Simulation summary

| crystal | space group | system | observed | theory | remark | result |
|---|---|---|---|---|---|---|
| CrHfN₄Ti₂ | Cm, no. 8 | - | - | GGA-PBEsol | - | magnetic moment 0.10 μB per atom |
| Co₈MoPt₂W | Pmn2₁, no. 31 | 2 + 2 superlattice | - | r²SCAN | doubtful | magnetic moment 1.02 μB per atom |
| AsPS₂U₂ | P4/nmm, no. 129 | 1 + 1 superlattice | - | PET-OMat-S (machine-learned potential) | - | V/N 19.3 Å³/atom |
| KNaSe₄Yb₂ | P3̄m1, no. 164 | 2 + 2 superlattice | - | r2SCAN-L | - | CBM effective mass 0.56 m₀ |
| Ba₂GaHg₃Sr₂ | Pm, no. 6 | 2 + 2 superlattice | - | HSE | - | V/N 35.4 Å³/atom |
| GeSe₄Sn | P222₁, no. 17 | 4 + 4 superlattice | - | MVS | - | median optical transition energy 5.709 eV |
| Bi₂GeZr₆ | P6̄, no. 174 | - | - | r²SCAN | - | V/N 22.9 Å³/atom |
| PbSe₂Sn | R3m, no. 160 | - | - | PET-MAD-S 1.6 (machine-learned potential) | - | V/N 29.9 Å³/atom |
| elemental antimony (Sb) | I4₁/amd, no. 141 | - | Sb (R-3m): volume = 30.20 Å³/atom (diffraction) | PBEsol+D3(BJ) | - | V/N 26.8 Å³/atom |
| Ag₂HfTi | P2₁/m, no. 11 | 4 + 4 superlattice | - | r2SCAN-L | - | electronic density of states near the Fermi level (within about 0.4 eV) 0.590 states/eV per atom |
| SrCaTi2O6 | P4/mmm | 1 + 1 superlattice | - | HSE | - | theoretical band gap 3.36 eV |
| AuIn₂SbSn₂ | P2/m, no. 10 | 1 + 1 superlattice | - | PET-OMat-S (machine-learned potential) | - | V/N 28.9 Å³/atom |
| KFeO3 | Pm-3m | - | - | BLYP | - | electronic density of states near the Fermi level (within about 0.4 eV) 0.427 states/eV per atom; DOS spin polarization near EF -42.80 %; largest atomic spin magnetic moment 2.478 μB |
| Sr2OTe | P4/nmm | - | - | SCAN | - | theoretical band gap 2.37 eV |
| AlAuPt | Cmme, no. 67 | 2 + 2 superlattice | - | WC | - | electronic density of states near the Fermi level (within about 0.4 eV) 0.280 states/eV per atom |
| AlAuGa₂La | Imm2, no. 44 | - | - | HSE | - | theoretical band gap 0.00 eV |
| Hf2ZrGeN4O2 | P4mm | 2 + 2 superlattice | - | PET-OMat-S (machine-learned potential) | - | V/N 16.6 Å³/atom |
| molybdenum monoarsenide (MoAs) | I4₁md, no. 109 | - | - | WC | - | electronic density of states near the Fermi level (within about 0.4 eV) 0.677 states/eV per atom |
| A15 Mo3Si | Pm-3n | - | a = 4.89 Å, density = 8.9 g/cm³ (A15) | r²SCAN | - | a-axis lattice constant 4.885 Å; ρ 9.001 g/cm^3; mean distance to the closest neighbouring atom 2.515 Å; avg. distance from Mo to its 14 NNs 2.839 Å |
| MnCo2Al | Fm-3m | - | saturation moment per atom = 1 μB | WC | - | magnetic moment 1.00 μB per atom |
| FeNb₂PtTa₂ | Cmmm, no. 65 | 2 + 2 superlattice | - | SevenNet-0 (machine-learned potential) | - | V/N 16.7 Å³/atom |
| Co₃Fe₃Pd₂Pt₂ | Pmn2₁, no. 31 | 2 + 2 superlattice | - | PBEsol+DMFT | - | highest long-lived on-site d-electron moment in the paramagnetic (PM) phase 2.515 μB; max. d-shell μ_inst 2.765 μB |
| SbRh3 | Pm-3m | - | - | GGA-PBEsol | - | ΔHf -0.26 eV atom⁻¹ |
| CMgZn | R3̄m, no. 166 | 4 + 4 superlattice | - | GGA-PBEsol | - | V/N 12.2 Å³/atom |
| Ba₂Ca₂SSeTe₂ | P1̄, no. 2 | 2 + 2 superlattice | - | GGA-PBEsol | - | theoretical band gap 1.25 eV |
| BiO₃Y | P3m1, no. 156 | 1 + 1 superlattice | - | SevenNet-0 (machine-learned potential) | - | Hill-averaged shear modulus GH 33.60 GPa; modulus of elasticity (Hill average) 91.39 GPa; maximum phonon frequency at Γ (simulation cell) 470.7 cm^-1; ν (Hill average) 0.360; isotropic aggregate VP 4.457 km/s; transverse sound velocity vt of the polycrystalline aggregate 2.085 km/s |
| AlGaN₄Sc₂ | Pm, no. 6 | 3 + 3 superlattice | - | TASK | - | CBM effective mass 0.39 m₀ |
| V4MnCrAl2 | Pmmm | 2 + 2 superlattice | - | PET-OMat-S (machine-learned potential) | - | Hill-averaged shear modulus GH 57.21 GPa; modulus of elasticity (Hill average) 151.5 GPa; ν (Hill average) 0.324; isotropic aggregate VP 6.168 km/s; transverse sound velocity vt of the polycrystalline aggregate 3.145 km/s; θD from elastic constants 445.2 K |
| CMgNb₂ | R3̄m, no. 166 | - | - | PET-MAD-S 1.6 (machine-learned potential) | - | K0 149 GPa |
| In₂SSe | P2/m, no. 10 | 1 + 1 superlattice | - | r²SCAN | - | optical absorption threshold at 10 per micron 2.110 eV; R at 589 nm 34.40 %; index of refraction n for 589 nm light 3.776; extinction coefficient k at 589 nm 0.460; index of refraction n for 193 nm light 1.657; extinction coefficient k at 193 nm 1.976 |
| CGaTi₂ MAX phase | - | - | - | PBEsol+DMFT | - | highest long-lived on-site d-electron moment in the paramagnetic (PM) phase 0.080 μB; max. d-shell μ_inst 1.549 μB; quasiparticle mass enhancement 1.106 |
| As₄CrMo | P6̄m2, no. 187 | 1 + 1 superlattice | - | LAK | - | theoretical band gap 0.00 eV |